Task: estimate the LDA result for rutile stannic oxide (+3.6% uniaxial strain along [001]).
Answer: volume 12.0 Å³/atom
As measured, unstrained SnO2 (P42/mnm) has a volume of 11.91 Å³/atom (diffraction).

Task: estimate the TASK result for trigonal Zn₄Mg₂SeTe₅ (P3m1, trigonal).
Answer: hole mass (harmonic mean over directions) 0.392 m_e

Task: estimate the mBEEF result for Mo3Ir (Pm-3n) (-2% uniaxial strain along [111]).
Answer: density of states within about 0.2 eV of the Fermi level 1.023 states/eV per atom, energy relative to the unstrained cell 5.531 meV/atom and uniaxial stress, positive in tension -5.575 GPa

Task: estimate the MACE-MPA-0 (machine-learned potential) result for ZrV3Ru4 (P4/mmm).
Answer: lowest optical phonon at the zone centre (negative if imaginary) 89.44 cm⁻¹

Task: estimate the PBEsol result for Y2GeS (R-3m).
Answer: lattice constant a 3.984 Å, lattice constant c 19.66 Å, density 5.207 g/cm³ and mean distance to the nearest neighbour 2.820 Å

Q: What does r2SCAN+SOC give for tetragonal GaFeCo₂ (P4/mmm, tetragonal)?
A: The density of states within about 0.2 eV of the Fermi level is 0.406 states/eV per atom, the largest spin moment on one atom is 2.950 μB and the largest orbital moment on one atom, in size is 0.041 μB.

Task: estimate the PET-MAD-S 1.6 (machine-learned potential) result for In2Pb (C2/m) (remark: without LO-TO splitting).
Answer: highest zone-center phonon 94 cm-1

Task: estimate the PBEsol result for tetragonal InCu₂AgSe₄ (I4̄2m, tetragonal) (on the lattice of AgCd2InSe4).
Answer: lowest optical phonon at the zone centre (negative if imaginary) 56.83 cm⁻¹